Simulation summary

Q: What does DFT-PBE give for rhombohedral Cd5S2Se2Te (R3m, no. 160)?
A: The ΔH_f is -0.57 eV atom⁻¹.

Q: What does SevenNet-0 (machine-learned potential) give for rhombohedral InFeO3 (R32, no. 155) (uniaxially strained by -1.5% along [0001])?
A: The V/N is 11.9 Å3/atom.
When unstrained InFeO3 (P63/mmc) is measured, the volume is 11.67 Å³/atom (296 K, diffraction).